First-principles data

Task: estimate the PET-OMat-S (machine-learned potential) result for NbW2CN2 [P3m1].
Answer: formation enthalpy -0.47 eV atom⁻¹

Task: estimate the MACE-MPA-0 (machine-learned potential) result for Li2TaNbO6 [#5] (-2.25% biaxial strain in the (001) plane).
Answer: strain energy 9.448 meV atom⁻¹ and mean in-plane stress (negative in compression) -5.556 GPa

Task: estimate the MACE-MPA-0 (machine-learned potential) result for Ag2CuSn [#225].
Answer: formation enthalpy 0.10 eV atom⁻¹

Task: estimate the PBE result for Nb2O5 (niobium pentoxide) [#139].
Answer: formation enthalpy -2.61 eV atom⁻¹
In experiments on Nb2O5 (phase not stated), the formation enthalpy is -1939 kJ/mol, or -2.871 eV/atom (298 K).

Q: What does r2SCAN give for CaLaAuSi3 [#38] (-1.5% biaxial strain in the (001) plane) (remark: doubtful)?
A: The D(E) averaged from about 0.4 eV below to about 0.4 eV above E_F is 0.370 states/eV per atom and the strain energy is 4.842 meV atom⁻¹.

Q: What does PET-OMat-S (machine-learned potential) give for V2WRe [#225]?
A: The aggregate compressional wave velocity V_P is 5.356 km s⁻¹, the transverse elastic wave velocity in the polycrystal is 2.696 km s⁻¹ and the Debye temperature derived from elastic moduli is 370.7 K.

Q: What does MACE-MPA-0 (machine-learned potential) give for GaLu3O6 [R3]?
A: The G_VRH is 68.47 GPa, the E_VRH is 179.4 GPa, the single-crystal elastic constant C11 is 280.9 GPa, the single-crystal elastic constant C12 is 141.3 GPa, the single-crystal elastic constant C13 is 99.39 GPa and the single-crystal elastic constant C33 is 207.8 GPa.

Q: What does PBEsol give for cubic perovskite yttrium orthoaluminate?
A: The single-crystal elastic constant C44 is 154.3 GPa.

Task: estimate the PBE result for Hf3Nb3Al2C4 [#156] (at 8 GPa).
Answer: D(E) averaged from about 0.4 eV below to about 0.4 eV above E_F 0.304 states/eV per atom

Q: What does PBE+D3(BJ) give for TiPtS4 [#10] (remark: doubtful: the gap is so narrow that the bands may be inverted)?
A: The m_h* (harmonic average over directions) is 0.435 mₑ.

Q: What does rVV10 give for TiSnSe4 [#10]?
A: The V/N is 25.1 Å³/atom.

Task: estimate the PBEsol result for Cu2Al2SSe3 [C2].
Answer: m_h* (harmonic average over directions) 0.361 mₑ

Task: estimate the PBE result for Mg2Zn3S3Se2 [#160].
Answer: electron effective mass m* 0.17 mₑ

Q: What does PBEsol give for a 2D slab of ZrSnSe4?
A: The electron work function is 5.97 eV.

Q: What does HSE06 give for Pb2FeTaO6 (lead iron tantalate) [#123] (+2.4% biaxial strain in the (001) plane) (remark: not the ground state)?
A: The largest on-site spin moment is 4.018 μ_B.
Experiment gives unstrained Pb2FeTaO6 (alloy, R3m) an ordered moment of 3.08 μB (for Fe, 10 K, neutron powder diffraction).

Task: estimate the LDA (VWN) result for NaSn3 [#221] (remark: doubtful).
Answer: D(E) averaged from about 0.2 eV below to about 0.2 eV above E_F 0.433 states/eV per atom and ⟨v_F⟩ 7.002 10⁵ m/s

Q: What does PBEsol give for CoZnO2 [P-6m2]?
A: The net magnetization is 0.75 Bohr magnetons per atom.

Q: What does WC give for SiO2 (silica) [#119] (-1.5% biaxial strain in the (100) plane)?
A: The computed E_g is 6.54 eV.
Experiment gives unstrained SiO2 (phase not stated) a band gap of 8.8 eV.

Q: What does SevenNet-0 (machine-learned potential) give for LiNiF4 [#65]?
A: The V/N is 10.7 Å³/atom.

Task: estimate the LDA result for MnNbO4 [#65] (remark: not the ground state).
Answer: net magnetization 0.45 Bohr magnetons per atom

Task: estimate the PBEsol result for TiAlN2 [I-42d].
Answer: V/N 11.2 Å³/atom

Q: What does PET-OMAD-S (machine-learned potential) give for Mo6SbS8 [#148]?
A: The V/N is 17.7 Å³/atom.

Q: What does PBEsol give for SnGe [#160] (-1.6% biaxial strain in the (0001) plane)?
A: The V/N is 28.1 Å³/atom.

Q: What does PBEsol give for CaZn2P2 [#164]?
A: The V/N is 18.5 Å³/atom.
Measurements on it find a volume of 19.31 Å³/atom (diffraction).

Q: What does non-SCC DFTB+LJ (tight binding) give for a 2D slab of MoS2 (molybdenum disulfide) (+2% biaxial strain in its plane) (remark: without LO-TO splitting)?
A: The highest Γ-point phonon frequency is 709 1/cm.

Task: estimate the PBE result for Ti2N2O [#36].
Answer: V/N 16.7 Å³/atom

Q: What does r2SCAN give for W4VN5 [#87] (at 3 GPa)?
A: The V/N is 10.1 Å³/atom.

Q: What does GW (G₀W₀@PBE) give for ZrO2 [P42/nmc] (-1% biaxial strain in the (001) plane)?
A: The computed minimum direct band gap is 5.757 eV.
As measured, ZrO2 (tetragonal, P42/nmc) has a smallest direct gap of 5.87 eV (film, nanostructure, 5 nm layers in Al2O3 nanolaminate, Al2O3 absorption subtracted, optical transmission and reflection).

Task: estimate the PET-OMAD-S (machine-learned potential) result for NbMo2 [P-3m1] (remark: without LO-TO splitting).
Answer: highest Γ-point phonon frequency 225 1/cm

Task: estimate the r2SCAN+D3(BJ) result for ZnGeN2 (zinc germanium nitride) [#187].
Answer: ⟨v_F⟩ 3.495 10⁵ m/s

Q: What does r2SCAN give for ScCuSTe [#25]?
A: The V/N is 21.7 Å³/atom.

Task: estimate the PBE result for Mo6Mn2Co4C [#227].
Answer: lattice constant a 10.90 angstrom